K3Ir(CN)6 (Pbcn): calculated and measured properties

Volume: calculated: DFT (r2SCAN) 18.87 Å³/atom | lab: 18.91 Å³/atom (296 K, diffraction)